Computed values

Crystal	Symmetry	Case	Method	Remark	Calculated band-gap energy [eV]	expt.
chalcopyrite zinc silicon nitride	-	(001) in-plane biaxial strain of +1%, no out-of-plane cell relaxation	r2SCAN	-	3.6	-
chalcopyrite copper aluminium ditelluride	-	-	HSE06	-	2.2	band gap = 2.06 eV (approximate)
ZnAl2Te4	Fd-3m	-	DD-PBE0	-	1.0	-
PbF4	I4/mmm	+1% biaxial strain in the (001) plane	HSE06@PBE	-	3.7	-
V2AlC MAX phase	P63/mmc	-0.5% biaxial strain in the (10-10) plane	HISS	-	0.0	unstrained V2AlC (MAX phase, P63/mmc): band gap = 0 eV (a metal, no gap)
NaLiZnO$_2$	P3m1	-	DD-RSH-CAM	-	5.1	-
CdZn3Se3Te	P3m1	+1.5% uniaxial strain along [11-20]	HSE06	-	0.7	-
LaAu$_2$B$_2$C	I4/mmm	-	HSE06	-	0.0	-
BaSrAlTaO$_6$	F$\bar{4}$3m	-	HSE06	-	5.1	-
LiLu$_2$RuO$_6$	P2$_1$/c	-	HSE06	-	2.2	-
Al$_3$As$_2$Sb	Imm2	(010) in-plane biaxial strain of +4.5%, no out-of-plane cell relaxation	HSE06	-	1.5	-
InBiTe$_2$	R$\bar{3}$m	-	AM05	-	0.0	-
YPd$_2$Al$_3$	P6/mmm	+3% biaxial strain parallel to (10$\bar{1}$0)	HSE06	-	0.0	-
Sn$_6$CSi$_3$	R3m	-	HSE06	-	0.0	-
Ge$_5$STe$_4$	R3m	-	HSE06	doubtful: two programs disagree under PBEsol	1.0	-
Zn2Zr3O8	C2/m	-	HSE06	-	5.1	-
Bi$_2$S$_2$Se	Pnnm	-	PBEsol	-	0.8	-
Cs$_2$AuAs	Cmcm	+0.75% biaxial strain parallel to (001)	DD-RSH-CAM	-	1.8	-
ScRhGaAl$_4$	P4/mmm	-	PBEsol	-	0.0	-
YHBr$_2$	P6$_3$/mmc	(0001) in-plane biaxial strain of +2.4%, no out-of-plane cell relaxation	HSE06+D3	-	4.6	-
Al2BP3	P3m1	-	HSE06	-	1.8	-
TiSi2-type RuAl$_2$	-	(100) in-plane biaxial strain of +1%, no out-of-plane cell relaxation	WC	doubtful: the gap is so narrow that the bands may be crossed or inverted	0.0	unstrained RuAl2 (Fddd): band gap = 0.3 eV (polycrystal, 95% dense, Arrhenius fit of resistivity above 500 K)
PbMgSnTe3	Imm2	-	PBEsol	-	0.0	-
Al3In2NAs4	Imm2	-	HSE06	-	0.3	-
Tl$_2$Pb$_2$S$_3$	C2/m	-1% biaxial strain parallel to (001)	HSE06	-	0.6	-
fluorite-type CoSi2	Fm-3m	-3% uniaxial strain along [111]	WC	-	0.0	-
InGa$_3$N$_3$As	P3m1	lattice fixed to that of InAl$_3$N$_3$As	WC	-	0.0	-
PdNiSi	P4/nmm	on the lattice of PdNiGe	r2SCAN	-	0.0	-
Hg4Zn2S3Se3	P3m1	-2.25% biaxial strain in the (0001) plane	LDA	-	0.0	-
LaAsS2	Cm	-	mTASK	-	1.4	-
In4P2AsSb	P-4m2	-	HSE06	-	0.6	-
W$_2$GeP	P4mm	-	HSEsol	-	0.0	-